Calculated properties

VO2 (P4/nmm) | r2SCAN | volume: 10.4 Å³/atom; vs lab value: VO2 (P21/c): volume 9.79 Å³/atom (diffraction)
IrOsSbTeS2 (Pca21), ISPIN = 1 | r²SCAN+rVV10 | volume: 18.5 Å³/atom
LaHf2N3 (P63/mmc) | r2SCAN | density: 11.09 g/cm^3 | energy relative to competing phases: 29 meV per atom | atomization energy per atom: 6.99 eV per atom | DOS(EF): 0.20 per eV per atom
InGaSb2 (Pna21) | QSGW | calculated bandgap: 0.61 eV; vs lab value: Ga0.5In0.5Sb (alloy, F-43m): band gap 0.34 eV
LuRu2Si2 (I4/mmm) | r2SCAN | density: 8.92 g/cm^3 | energy relative to competing phases: -116 meV per atom | atomization energy per atom: 6.17 eV per atom | DOS(EF): 0.44 per eV per atom
AlMo3Si2ON8H3 (Cm) | r²SCAN+rVV10 | rigidity modulus: 67 GPa | Young's modulus E: 174 GPa
MgCd3Sb8Si2Br16 (P3m1) | r²SCAN+rVV10 | formation enthalpy: -0.74 eV per atom
NiPd7In2Al2 (Pm) | r²SCAN+rVV10 | volume: 15.0 Å³/atom
Ti3W4C7 (R3) | r2SCAN | magnetization M: 0.00 μB/atom
Sc4Si3 (321) surface (I-43d) | r2SCAN | surface energy γ: 1.54 J/m²
MgZnTe2 (P-4m2) | HSE06 | calculated minimum direct band gap: 2.55 eV
B-V2O5 (111) surface (C2/c) | the study of adsorption in HSE06+D4 (starting from r²SCAN+rVV10's structures) | adsorption energy ΔE_H calculated with HSE06+D4: -1.51 eV
KS9 (C2) | PBEsol | volume: 30.4 Å³/atom
Mn15IrO48Cl16 (Pm) | HSE06+D3 | calculated bandgap: 2.10 eV
K2ZnSi4 (P-4m2) | HSE06 | formation enthalpy: 0.09 eV per atom
NdCu2O4 (C2/c) | r2SCAN (remark: 4f moments left out) | maximum local magnetic moment: 0.56 μB | saturation magnetization: 0.00 T | E(lowest non-FM order) − E(FM): -2 meV per magnetic atom
B2TeSe (R3m) | r2SCAN | density: 4.88 g/cm^3 | energy relative to competing phases: 173 meV per atom | atomization energy per atom: 4.28 eV per atom
CuSn2(AsO4)3 (Cc) | r2SCAN | calculated bandgap: 0.28 eV
HgCdSO3F4 (001) surface (P21) | HSE06, as a correction to r²SCAN+rVV10 | HSE06 ionisation potential (IP) for the lowest-energy facet: 9.20 eV | HSE06 electron affinity: 6.50 eV
HfTa3 (Fm-3m) | r²SCAN+rVV10 | formation enthalpy: 0.11 eV per atom
NaLi5Ga7AlSb2Te12 (P1) | derived from HSE06, and from the study of doping limits (r²SCAN, against HSE06's band edges) | Fermi energy range ΔEF between the two doping limits: 0.73 eV
Lu3Hf2N4 (R-3m) | r2SCAN | magnetization M: 0.00 μB/atom
K2InIO6 (Fm-3m) | r2SCAN | density: 5.29 g/cm^3 | energy relative to competing phases: 35 meV per atom | atomization energy per atom: 3.50 eV per atom
InAl3Sb4 (Pmc21) | HSE06 | calculated bandgap: 1.28 eV